First-principles data

Task: estimate the HSE06+D3(BJ) result for SiTe2 in Ibam (at 6 GPa).
Answer: volume 25 Å³/atom

Task: estimate the DFT-PBEsol result for NiPdGe in P4/nmm, no. 129 (+0.5% [001] uniaxial strain).
Answer: resistivity times mean free path, ρλ (along c) 32.20 10⁻¹⁶ Ω m², energy relative to the unstrained cell 0.232 meV/atom and uniaxial stress, positive in tension 1.067 GPa

Q: What does HSE06+D3 give for SeS (selenium monosulfide) in P1, no. 1 (+1.5% equibiaxial strain in (010)) (remark: without LO-TO splitting)?
A: The highest zone-center phonon is 469 cm-1.

Task: estimate the SevenNet-l3i5+D3(BJ) (machine-learned potential) result for Al4NAs2Sb in I-4, no. 82.
Answer: formation energy -0.4 eV/atom

Task: estimate the DFT-PBEsol result for BaZrSi2O7 in C2.
Answer: static dielectric constant 14

Q: What does DFT-r2SCAN give for GaIn2Sb3 in Cmc21, no. 36 (remark: without LO-TO splitting)?
A: The highest zone-center phonon is 209 cm-1.

Q: What does DFT-r2SCAN give for SnSi5 in P2/m, no. 10?
A: The density is 3.233 g/cm³, the mean distance to the nearest neighbour is 2.393 Å, the lattice constant a is 5.612 Å, the lattice constant b is 3.973 Å, the lattice constant c is 11.94 Å and the β of the conventional cell is 90.19 °.

In experiments on AlPdY (P-62m), a = 7.22, c = 3.943 Å (300 K, X-ray powder diffraction).
Task: estimate the DFT-PBEsol result for hexagonal AlPdY (remark: doubtful).
Answer: lattice constant a 7.069 Å and lattice constant c 4.026 Å

Q: What does PET-OMat-S (machine-learned potential) give for Al3Ni2W in P4/mmm, no. 123?
A: The shear modulus (Hill average) is 66.42 GPa, the Young's modulus (Hill average) is 176.6 GPa, the elastic constant C11 is 260.7 GPa, the elastic constant C12 is 112.8 GPa, the elastic constant C13 is 157.8 GPa and the elastic constant C33 is 183.9 GPa.

When Rb2SnCl6 (Fm-3m) is measured, the formation enthalpy is -1529 kJ/mol (powder, 298 K, solution calorimetry).
Task: estimate the PET-OMat-S (machine-learned potential) result for Rb2SnCl6 (rubidium hexachlorostannate(IV)) in P-3m1, no. 164.
Answer: formation energy -1.7 eV/atom

Task: estimate the rSCAN result for MgRa2F6 in I4/mmm, no. 139.
Answer: electron effective mass 0.42 m_e

Task: estimate the DFT (LDA) result for Te5Se in P1, no. 1.
Answer: energy of mixing from Te and Se in the P3121 structure 1.010 meV/atom

Q: What does SevenNet-l3i5 (machine-learned potential) give for CaZnO2 in R-3m?
A: The lowest optical phonon at the zone centre (negative if imaginary) is 124.2 cm⁻¹.

Q: What does MS-B86bl give for HfMoTiC3 in P3m1, no. 156?
A: The formation energy is -0.1 eV/atom.

Q: What does PET-OMat-S (machine-learned potential) give for MnP-type platinum monogermanide in Pnma, no. 62 (-1.5% equibiaxial strain in (001))?
A: The lowest optical phonon at the zone centre (negative if imaginary) is 38.34 cm⁻¹.

Q: What does rVV10 give for Ca3AsBrCl2 in P4/mmm, no. 123?
A: The elastic Debye temperature is 321.9 K.